Calculated properties

crystal	space group	system	functional	remark	result	experiment
triclinic GaS2	P-1, triclinic	two-dimensional crystal, 3-layer-thick film	PBEsol+D3	-	ionization potential 5.02 eV	-
rhombohedral Pt2La3	R-3, rhombohedral	-	BEEF-vdW	-	density of states within about 0.4 eV of the Fermi level 1.030 states/eV per atom	-
trigonal RhBa2	P-3m1, trigonal	(11-20) surface, 4.4 Å thick	BEEF-vdW	doubtful: it includes the strain energy of another functional's geometry	surface energy 0.30 J/m²	-
orthorhombic Zn8N4H3F	C222, orthorhombic	-	HSE	-	volume 10.6 Å³ per atom	-
orthorhombic BiGaSr	Pnma, orthorhombic	(110) surface, 8.4 Å thick	PBEsol+D3(BJ)	-	density of states within about 0.2 eV of the Fermi level 0.226 states/eV per atom	-
chalcopyrite-type CuPN2	-	point defect Fe_{Cu}, 1/8 substitution	r2SCAN+rVV10	-	net spin moment of the cell 3 μB; largest spin moment on one atom 2.564 μB	-
monoclinic Sn3V2Te10	C2/m, monoclinic	-	HSE	-	density of states within about 0.4 eV of the Fermi level 0.412 states/eV per atom; spin polarisation near the Fermi level 0.82 %; largest spin moment on one atom 1.807 μB	-
tetragonal W2V	I4/mmm, tetragonal	point defect Sn_{V}, 1/9 substitution	HSE	-	density of states within about 0.4 eV of the Fermi level 0.460 states/eV per atom	-
hexagonal Ga3CoFe2Zr3	P-6, hexagonal	-	MACE-MPA-0 (machine-learned potential)	-	bulk modulus 133 GPa	-
WC-type NbN	-	point defect Ag_{Nb}, 1/27 substitution	r²SCAN	doubtful: the average over energy may be far from the value at the Fermi level itself, and can even change the other way	density of states within about 0.4 eV of the Fermi level 0.134 states/eV per atom	-
KGdPdO3	C2/m	neutral Pd interstitial, 36-atom cell	GGA-PBEsol	-	computed widest gap near the Fermi level 0.323 eV; computed gap between filled and empty levels 0.323 eV	-
monoclinic ordered AgInS1.5Te0.5	C2, monoclinic	point defect As_{Te}, 20% As substitution	r²SCAN	-	net spin moment of the cell 1 μB; largest spin moment on one atom 0.314 μB	-
tetragonal PdTi2Si2	P4/mbm, tetragonal	(100) surface, 12.4 Å thick	optB86b-vdW	-	density of states within about 0.2 eV of the Fermi level 0.749 states/eV per atom	-
tetragonal Bi2LaO4I	P4/mmm, tetragonal	neutral point defect Xe_{i}, 32-atom supercell	r²SCAN	-	computed widest gap near the Fermi level 0.267 eV; computed gap between filled and empty levels 0.267 eV	-
orthorhombic TaLaO4	-	-	r²SCAN	-	volume 13.7 Å³ per atom	volume 13.72 Å³/atom (diffraction)
YZr2N3	I4/mmm	(001) surface, 7.0 Å film	r2SCAN+D3(BJ)	doubtful	work function 2.37 eV	-
LaSc2Zn	P4/mmm	neutral La-on-Sc antisite, 32-atom cell, from the pure elements	GGA-PBEsol	-	formation energy 0.14 eV	-
rhombohedral Tl2Pd3S2	R-3m, rhombohedral	-	LAK	-	density of states within about 0.4 eV of the Fermi level 0.513 states/eV per atom	-
BaI4	P-1	(100) surface, 11.5 Å film	MS1	doubtful: it includes the strain energy of another functional's geometry	surface energy 0.11 J/m²	-
orthorhombic IrRuMo4W2	Pmmm, orthorhombic	-	PET-OMat-S (machine-learned potential)	-	volume 15.5 Å³ per atom	-
Nb4InGaB2	P-6m2	Ge substituting for Ga, 1 in 4	r²SCAN	-	density of states within about 0.4 eV of the Fermi level 0.333 states/eV per atom	-
rhombohedral In2Zn2Mg2Sr	R-3m, rhombohedral	(11-20) surface, 9.2 Å thick	r2SCAN+D3(BJ)+SOC	doubtful: it includes the strain energy of another functional's geometry	surface energy 0.91 J/m²	-
trigonal Nb3Ta2HfC6	P3m1, trigonal	neutral point defect V_{Ta} (site 2 of 2), 48-atom supercell	rev-vdW-DF2	-	density of states within about 0.4 eV of the Fermi level 0.306 states/eV per atom	-
monoclinic CuYS2	P2_1/c, monoclinic	neutral point defect H_{i}, 32-atom supercell	r2SCAN+rVV10	-	net spin moment of the cell 1 μB; largest spin moment on one atom 0.183 μB	-
tetragonal ordered BeSn0.5Ge0.5P2	I-4, tetragonal	(100) surface, 10.5 Å thick	HSE	doubtful: it includes the strain energy of another functional's geometry	surface energy 1.07 J/m²	-
monoclinic AgIBr2	C2/m, monoclinic	(100) surface, 3.7 Å thick	PBEsol+D3(BJ)	-	electron affinity 4.71 eV	-
monoclinic ZnCoZr	P2_1/m, monoclinic	-	r²SCAN	-	volume 15.2 Å³ per atom	-
Ti2NbPd8	C2/m	-	optB88-vdW	-	density of states within about 0.4 eV of the Fermi level 0.604 states/eV per atom	-
GdFeO3-type RhBiO3	-	-	r²SCAN	-	volume 12.2 Å³ per atom	-
Fe2LaSi	-	slab model of the (11-20) surface, ~8 Å thick, indexed on the ordered crystal's axes, outermost Fe replaced by Mn	GGA-PBEsol	-	net magnetic moment 0.91 μB per atom	-
Ni4Rh3	-	slab model of the (001) surface, approximately 12 Å thick, {100} in cubic notation, with cobalt replacing the outermost rhodium	PBEsol+SOC	-	density of states within about 0.2 eV of the Fermi level 1.472 states/eV per atom; largest spin moment on one atom 1.903 μB; largest orbital moment on one atom, in size 0.091 μB	-
tetragonal CrTi2CN2	I4mm, tetragonal	-	HSE	not the ground state	density of states within about 0.4 eV of the Fermi level 0.179 states/eV per atom; spin polarisation near the Fermi level -34.21 %; largest spin moment on one atom 2.503 μB	-